According to HSE06, Fe2TeSeS2 in Pm (remark: doubtful) has a computed minimum direct band gap of 0.528 eV.
At the revM06 level, MgCd$_{3}$Zn$_{2}$S$_{6}$ in P3m1 (biaxially strained by -1% in the (11-20) plane) shows a computed minimum direct band gap of 3.950 eV.
According to TASK, In4SiC4 in P63mc has a computed minimum direct band gap of 0.224 eV.
In the lab, unstrained MgSiP2 (chalcopyrite, I-42d) shows a band gap of 2.34 eV (UV-vis-NIR transmittance). According to B1WC, chalcopyrite magnesium silicon phosphide (uniaxial strain ε = -3% along [110]) has a computed minimum direct band gap of 2.170 eV.